DFT results

Formula & Space group & System & lab value & Theory & Remark & Maximum zone-center phonon frequency (no LO-TO splitting) [1/cm] \\
\hline
Li3OCl & Pm-3m & +2.25% biaxial strain in the (111) plane & - & DFT-PBEsol & without LO-TO splitting & 531 \\
Co6PbSb & P4/mmm & - & - & MACE-MPA-0 (machine-learned potential) & without LO-TO splitting & 200 \\
platinum manganese & P4/mmm & - & - & PET-OMat-S (machine-learned potential) & not the ground state; without LO-TO splitting & 208 \\
HfSi$_4$C$_5$ & I-4 & - & - & SevenNet-l3i5 (machine-learned potential) & without LO-TO splitting & 764 \\
InGa2Sb3 & I-4m2 & +1.2% biaxial strain in the (100) plane & - & DFT-PBEsol & without LO-TO splitting & 207 \\
Hg$_5$CdTe$_6$ & P31m & - & - & DFT-PBEsol & without LO-TO splitting & 148 \\
InGaSb2 & P3m1 & +2% biaxial strain in the (0001) plane, other dimensions held & - & DFT-PBEsol & without LO-TO splitting & 188 \\
ZrAl$_2$BaO$_6$ & R32 & - & - & SevenNet-l3i5 (machine-learned potential) & without LO-TO splitting & 720 \\
SnSi4C5 & P3m1 & -2.4% biaxial strain in the (0001) plane & - & GFN1-xTB (tight binding) & without LO-TO splitting & 890 \\
Zn2STe & P-4m2 & -2.25% biaxial strain in the (110) plane & - & Stillinger-Weber (force field) & without LO-TO splitting & 430 \\
WTi & Cmmm & uniaxially strained by +3% along [010], zero transverse strain & - & PET-MAD-S 1.6 (machine-learned potential) & without LO-TO splitting & 227 \\
4H-zinc monosulfide & - & under biaxial strain of +2.4% in the (0001) plane & unstrained ZnS (F-43m): highest zone-centre phonon = 277.5 cm⁻¹ (16 K, Raman scattering) & DFT-PBE & without LO-TO splitting & 317 \\
RbCs$_2$I$_3$ & I4/mmm & -1.5% axial strain in the [001] direction & - & DFT-PBEsol & without LO-TO splitting & 78 \\
Bi$_6$InTl$_5$ & I4/mmm & - & - & PET-OMAD-S (machine-learned potential) & without LO-TO splitting & 83 \\
tungsten(IV) sulfide & - & two-dimensional crystal, uniaxial strain of +1% in the sheet plane, transverse to the shortest primitive vector & - & MACE-MPA-0+D3(BJ) (machine-learned potential) & without LO-TO splitting & 426 \\
1T-titanium(IV) selenide & - & P = 2 GPa & - & vdW-DF-C09 & without LO-TO splitting & 320 \\
HfZrCN & P3m1 & - & - & optB88-vdW & without LO-TO splitting & 695 \\
ScInN2 & R-3m & -1% biaxial strain in the (0001) plane & - & MACE-MPA-0 (machine-learned potential) & without LO-TO splitting & 564 \\
InGaN2 & P3m1 & +1% biaxial strain in the (10-10) plane & - & PET-MAD-S 1.6 (machine-learned potential) & without LO-TO splitting & 646 \\
nickel monosilicide & Pmmn & - & NiSi (Pnma): highest zone-centre phonon = 398 cm⁻¹ (film, Raman scattering at room temperature) & DFT (LDA) & without LO-TO splitting & 430 \\
Ge$_2$Si$_3$ & R-3m & - & - & DFT-PBEsol & without LO-TO splitting & 486 \\
Al$_7$CoW$_4$ & Imm2 & - & - & MACE-MPA-0 (machine-learned potential) & without LO-TO splitting & 331 \\
RuPbO$_2$S & P4/mmm & - & - & MACE-MPA-0 (machine-learned potential) & without LO-TO splitting & 446 \\
Cd$_2$SSe & P3m1 & P = 1 GPa & - & DFT-PBEsol & without LO-TO splitting & 270 \\